First-principles data

Formula; Symmetry; System; observed; Functional; Remark; Result
lonsdaleite Ge; -; (10-13) surface; Ge (Fd-3m): surface energy 1.06 J/m² ({111} implied); DFT-r2SCAN; -; surface energy 1.15 J/m²
cubic Sc3Zn3N; No. 227; -; -; DFT-r2SCAN; -; formation energy -0.92 eV per atom
HgBe2Te3; I-4m2; -; -; r²SCAN+rVV10; -; "density 6.38 g/cm³; energy above competing phases 48 meV/atom; cohesive energy 2.98 eV/atom"
tetragonal Ca2Pd9Hg; No. 123; (1 1 3) surface; -; DFT-r2SCAN; -; surface energy 1.11 J/m²
Pb8Zr5Ti3O24; Pm; -; -; DFT-HSE06; -; calculated band gap 3.61 eV
tetragonal Ni8Ru; No. 139; (1 1 0) surface; -; DFT-r2SCAN; -; surface energy 2.54 J/m²
Zr2GeSi3; Amm2; (102) surface; -; the study of adsorption in HSE06 (starting from r²SCAN's structures); on one of two sides that nearly tie; "adsorption energy of N by HSE06 -0.97 eV; adsorption energy of H less that of N by HSE06 0.37 eV"
GaSiCN; P3m1; (10-10) surface; -; DFT-r2SCAN; may be polar; surface energy 2.46 J/m²
triclinic PbGa15RhSn7O40; No. 1; -; -; r²SCANh; -; volume 12.0 Å³ per atom
orthorhombic KNaBaCu4O8; No. 42; -; -; r²SCAN+U; -; calculated band gap 1.11 eV
Mg2SnGe5Se12; P312; -; -; DFT-r2SCAN; -; bulk modulus 25 GPa
rock-salt CoO; -; -; volume 9.65 Å³/atom (diffraction); DFT-r2SCAN; -; volume 9.5 Å³ per atom
hexagonal Zr3SiB4; No. 187; -; -; DFT-r2SCAN; -; "shear modulus 158 GPa; Young's modulus 374 GPa"
hexagonal La3Ge5; No. 190; -; -; DFT-r2SCAN; -; "shear modulus 49 GPa; Young's modulus 120 GPa"
Hf6Pd16Ga7; Fm-3m; -; -; DFT-r2SCAN; -; bulk modulus 170 GPa
Sr7CuPd8F48; P-1; -; -; DFT-r2SCAN; -; "density 4.28 g/cm³; energy above competing phases 41 meV/atom; cohesive energy 3.82 eV/atom"
rhombohedral Li6Sr2PbO6; No. 148; -; -; DFT-PBEsol; -; "density 4.84 g/cm³; energy above competing phases 67 meV/atom"
RbTlSr2TiNb2O10; Cc; -; -; DFT-r2SCAN; -; calculated band gap 2.30 eV
Ir8As8Te3Se5; R3; -; -; r²SCAN+rVV10; -; calculated band gap 1.28 eV
orthorhombic Co4Ni5Pt9; No. 65; -; -; DFT-r2SCAN; -; "density 15.95 g/cm³; energy above competing phases 17 meV/atom; cohesive energy 5.31 eV/atom; states at Fermi level 0.91 per eV per atom"
orthorhombic Sm4Re3Al5; No. 20; (0 2 1) surface; -; DFT-PBEsol; -; surface energy 1.61 J/m²
r-BS; R-3m; scheme: MBD-FI, parts: layers; -; HSE06+TS; -; exfoliation energy in HSE06+TS 22.7 meV/Å²
rhombohedral NiMnO3; No. 161; -; -; r²SCAN+U; -; "density 5.72 g/cm³; energy above competing phases 72 meV/atom"
KGaBr4; R3c; -; -; G0W0@r²SCAN; -; calculated band gap by G0W0 6.47 eV